Computed values

rhombohedral ordered In0.4Ga0.6P0.2As0.8 in R3m by r²SCANh → computed minimum direct band gap 0.901 eV
tetragonal TiNbO4 in I-4m2, (001)-plane biaxial strain: -0.8% by PBE → strain along the (001) plane normal 1.266 %
2H-GaSb by PBEsol (remark: doubtful: the gap is so narrow that the bands may be crossed or inverted) → computed minimum direct band gap 0.019 eV [experiment: GaSb (P63mc): band gap 0.84 eV (nanostructure, monochromated valence EELS onset)]
tetragonal ordered Ba0.5Sr0.5ZrO3 in P4/mmm by LDA → cell volume per atom 14 Å³/atom
tetragonal ordered Sr0.5Ba0.5HfO3 in P4/mmm by PBEsol → formation enthalpy -3.5 eV/atom
GeTaCSn in Pmm2 by MACE-MPA-0 (machine-learned potential) (remark: doubtful: it relaxed to a cell whose proportions differ from the given one's by over 8%) → Hill shear modulus 7.33 GPa, Young's modulus (Voigt–Reuss–Hill average) 21.26 GPa
4H-SiC in P63mc, +1.6% uniaxial strain along [1-100] by r2SCAN → mean electronic dielectric constant ε_∞ 6.652 [experiment: unstrained SiC (4H, P63mc): electronic permittivity 6.56 (in the basal plane)]
zincblende GeC in F-43m, +3.6% [111] uniaxial strain by PBE → energy difference ΔE with respect to the unstrained lattice 18.93 meV/atom, longitudinal stress in uniaxial tension (+) or compression (−) 13.43 GPa
rhombohedral TiOF in R-3m, (0001)-plane biaxial strain: -1% by PET-OMat-S (machine-learned potential) (remark: doubtful: it relaxed to a cell whose proportions differ from the given one's by over 8%) → energy difference ΔE with respect to the unstrained lattice 0.133 meV/atom, average of the two in-plane principal stresses (tension taken as positive) 0.398 GPa
Ba2ZnMoO6 in Fm-3m by PBE → ρ 6.430 g/cm3, mean nearest-neighbor separation 2.152 Å, lattice parameter a 8.191 Å, avg. NN distance at the Mo site (6 neighbors) 1.939 Å [experiment: a = 8.103 Å]
trigonal WSSe in P-3m1 by GW (G₀W₀@PBE) (remark: doubtful) → computed minimum direct band gap 2.172 eV [experiment: WSSe (alloy, P63/mmc): optical gap 1.77 eV (1 layer, micro-photoluminescence peak)]
trigonal Na2BaMgP2O8 in P-3, ε_biax = -2.25% in the (0001) plane, all other strains zero by rSCAN → computed band gap E_g 6.1 eV
reidite (ZrSiO4), (100)-plane biaxial strain: +1% by PBE0@PBE → computed minimum direct band gap 7.207 eV
marcasite-type RuAs2 in Pnnm by PBE → average electron effective mass 0.73 m0
orthorhombic FeNi7 in Cmmm, +1.2% [001] uniaxial strain by EAM (force field) → cell volume per atom 11 Å³/atom
trigonal ordered CdS0.25Se0.25Te0.5 in P3m1, P3m1 chemical order, 10% hetero-pairs by LDA (remark: doubtful: it includes the strain energy of another functional's geometry) → total energy with respect to the P3m1 configuration with 20% unlike-atom pairs -0.566 meV/atom
Hf2V2Si3Ge in Pm by PBE → electronic DOS in a window of about ±0.2 eV centered on the Fermi energy 0.677 states/eV per atom
wurtzite AlAs in P63mc, on the lattice of GaAs by GFN1-xTB (tight binding) → Hill shear modulus 25.51 GPa, Young's modulus (Voigt–Reuss–Hill average) 60.84 GPa, elastic constant C11 69.56 GPa, elastic constant C12 18.12 GPa, elastic constant C13 8.81 GPa, elastic constant C33 86.42 GPa [experiment: unstrained AlAs (F-43m): shear modulus 44 GPa, Young's modulus 116 GPa]
tetragonal YPbPSe in P4/mmm, keeping the YPbPS lattice by MACE-MPA-0 (machine-learned potential) → bulk modulus 79 GPa
rhombohedral Co3NiSb6As6 in R-3 by PBE → cell volume per atom 21 Å³/atom
rhombohedral GaP in R-3m, (11-20)-plane biaxial strain: +0.5% by PBEsol (remark: without LO-TO splitting) → highest phonon wavenumber at q = 0 (without LO–TO splitting) 453 cm-1 [experiment: unstrained GaP (F-43m): highest zone-centre phonon 364.2 cm⁻¹ (far-infrared ellipsometry)]
tetragonal ordered Cd1.5Mg0.5SnSe3 in P4mm by r2SCAN → computed band gap E_g 0.0 eV
kappa-Fe3AlC in Pm-3m, -0.75% biaxial strain in the (110) plane by PBEsol (remark: doubtful) → net magnetic moment μ 0.3 Bohr magnetons per atom
rhombohedral ordered Hg0.4Mg0.6S0.8Se0.2 in R3m by WC → average electron effective mass 0.10 m0